Formula & Symmetry & System & experiment & Method & Remark & Result \\
\hline
tetragonal MnFePt$_{6}$ & P4/mmm & - & - & DFT-PBE & - & formation energy -0.28 eV per atom \\
cubic PbTiO3 & Pm-3m & - & PbTiO3 (P4mm): volume = 12.63 Å³/atom (diffraction) & DFT-PBE & - & V/N 12.5 Å³ per atom \\
trigonal WMoS$_{3}$Se & P3m1 & -1.5% uniaxial strain parallel to [1-100] & - & PET-OMat-S+D3(BJ) (machine-learned potential) & - & energy relative to the unstrained structure 2.689 meV per atom; uniaxial stress (tension positive) -3.146 GPa \\
hexagonal LiIn$_{3}$ & P6$_{3}$/mmc & - & - & PET-OMat-S (machine-learned potential) & - & formation energy -0.15 eV per atom \\
NaCuTiN2 & P-4m2 & - & - & PET-MAD-S 1.6 (machine-learned potential) & - & formation energy -0.68 eV per atom \\
cubic CaFCl & F-43m & - & CaFCl (P4/nmm): volume = 17.23 Å³/atom (diffraction) & DFT (LDA) & - & V/N 18.2 Å³ per atom \\
monoclinic ZrTa$_{2}$C$_{3}$ & C2/m & C2/m configuration, 50% heteroatomic pairs & - & PET-MAD-S 1.6 (machine-learned potential) & - & formation energy -0.85 eV per atom \\
monoclinic Ni$_{8}$Ge$_{5}$Si$_{3}$ & Pm & under +3% shear between [100] and [010] & - & DFT (LDA) & - & D(E) averaged from about 0.4 eV below to about 0.4 eV above E$_{F}$ 0.318 states/eV per atom \\
galena (PbS) & - & R3m starting geometry & shear modulus = 31.9 GPa (galena, 298 K, Voigt-Reuss-Hill average), Young's modulus = 71.5 GPa (galena), C11 = 127 GPa (galena, single crystal, 298 K), C12 = 29.8 GPa (300 K), C44 = 24.8 GPa (cubic) & DFT-PBE & - & Voigt–Reuss–Hill shear modulus 31.17 GPa; polycrystalline Young's modulus (Hill) 78.66 GPa; elastic constant C$_{11}$ 130.9 GPa; elastic constant C$_{12}$ 17.16 GPa; elastic constant C$_{44}$ 20.34 GPa \\
monoclinic ZrO2 & P21/c & -1% uniaxial strain along [001] & - & DFT-PBEsol & doubtful & hole effective mass (harmonic mean over directions) 2.946 m_0 \\
tetragonal CsLiZnF$_{4}$ & P4/mmm & - & - & DFT (r2SCAN) & - & hole effective mass (harmonic mean over directions) 1.721 m_0 \\
monoclinic TiPt$_{7}$Si$_{5}$Ge$_{3}$ & Pm & - & - & DFT-PBEsol & - & formation energy -0.63 eV per atom \\
SiGe & I-4m2 & - & - & DFT-PBEsol & - & hole effective mass (harmonic mean over directions) 0.144 m_0 \\
orthorhombic RbCeOSe & Pmm2 & - & - & DFT-PBEsol & - & wavenumber of the lowest-lying optical phonon at the Brillouin zone centre (negative if imaginary) 51.44 cm^-1 \\
Cd4HgS5 & P3m1 & +1.6% uniaxial strain along [0001], other dimensions held & - & DFT-PBEsol & - & mean distance to the closest neighbouring atom 2.542 Å; minimum distance from Hg to its nearest neighbors 2.554 Å; first-shell Hg bond distance (max.) 2.562 Å \\
trigonal ThZr$_{2}$O$_{6}$ & P-31m & - & - & SevenNet-0 (machine-learned potential) & - & formation energy -3.47 eV per atom \\